With HSE06, we obtain for a neutral Ag-on-Sb antisite in AgSbO3 (C2/m, No. 12) (30-site supercell) a calculated widest gap near the Fermi level of 1.090 eV and a calculated gap between filled and empty levels of 1.090 eV. In experiments on AgSbO3 (R-3), the optical gap is 2.5 eV (at room temperature, by spectroscopic ellipsometry, on a pressed pellet).
Calculations on the (001) facet of Ag4Cu (C2/c, No. 15) (6.9 Å thick film) with r2SCAN yield a surface energy of 1.0 J/m².
With GAM, we obtain for the (110) surface of Fe3Co2 (P4/mmm) (7.9 Å film) a density of states within about 0.2 eV of the Fermi level of 0.713 states/eV per atom, a spin polarisation near the Fermi level of -58.60 % and a largest spin moment on one atom of 3.004 μB.
With PBEsol, we obtain for W substituting for Gd in M-type GdTaO4 (C2/c) (1 in 4) a substitution energy of 8.4 eV.
Calculations on the (010) facet of Pd3AgTe (P21/m, No. 11) (9.4 Å thick film) with r2SCAN+SOC (remark: doubtful: it includes the strain energy of another functional's geometry) yield a surface energy of 0.8 J/m².
With MVS, we obtain for Cr substituting for Mo (next to 4 S and 2 Se) in Mo2V2S3Se5 (Pm) (1 in 4) (remark: doubtful: the cells may be in different spin or electronic states, so their differences needn't come from the stated change) a density of states within about 0.4 eV of the Fermi level of 0.389 states/eV per atom and a net spin moment of the cell of 3.084 μB.
With WC, we obtain for the (010) surface of V6Mo2Mn (C2/m) (8.5 Å film) a density of states within about 0.2 eV of the Fermi level of 1.083 states/eV per atom.
With DD-r2SCANH, we obtain for Ca replacing Na in K2NaInBr4 (P2/m, No. 10) (1-in-4 replacement) a calculated widest gap near the Fermi level of 3.973 eV, a calculated gap between filled and empty levels of 0.000 eV, a net spin moment of the cell of 1 μB and a largest spin moment on one atom of 0.077 μB.
Calculations on Mg6Ir2Ag (P-3m1, No. 164) with MACE-MPA-0 (machine-learned potential) yield a lowest optical phonon at the zone centre (negative if imaginary) of 56.46 cm⁻¹.
With PET-MAD-S 1.6 (machine-learned potential), we obtain for NaTaN2 (I-42d) (remark: without LO-TO splitting) a highest zone-center phonon frequency of 883 cm⁻¹.
Calculations on Sn replacing In in Zr3InC (Cmcm, No. 63) (1-in-6 replacement) with r2SCAN+SOC yield a substitution energy of -0.6 eV.
Calculations on TaTi2WMo2 (P4/mmm, No. 123) with MACE-MPA-0 (machine-learned potential) yield a volume of 16 Å³ per atom.